Calculated properties

rutile SnO2 / DFT (LDA) (remark: doubtful: it includes the strain energy of another functional's geometry) / energy relative to the Pbca phase: -63.92 meV per atom
La2AgPb (Fm-3m) / DFT (PBEsol) / bulk modulus: 56 GPa
K3In2Br5 (I4/mmm), -2.4% (100) biaxial strain / DFT (r2SCAN) / hole conductivity effective mass (directional harmonic mean): 0.452 m₀ / strain energy: 4.066 meV per atom / avg. in-plane stress (+ = tension): -0.744 GPa
ordered Cd0.5Hg0.5Se (Fd-3m) / vdW-DF-C09 (remark: doubtful: it includes the strain energy of another functional's geometry) / formation enthalpy: -0.38 eV/atom
Al4GaNP4 (Imm2), uniaxial [001] strain of +1% / TASK / hole conductivity effective mass (directional harmonic mean): 0.434 m₀
V2SnO6 (P-31m), AFM stacking of FM (0001) layers / TM / magnetic moment: 0.00 μB/atom
TaSn2 (P6_222) / DFT (r2SCAN) / volume per atom: 20.5 Å³/atom [lab value: TaSn2 (Fddd): volume 22.04 Å³/atom (diffraction)]
NbMoNi2Co4 (Cmmm), on the lattice of NbMoIr2Co4 / DFT (PBEsol) / magnetic moment: 0.07 μB/atom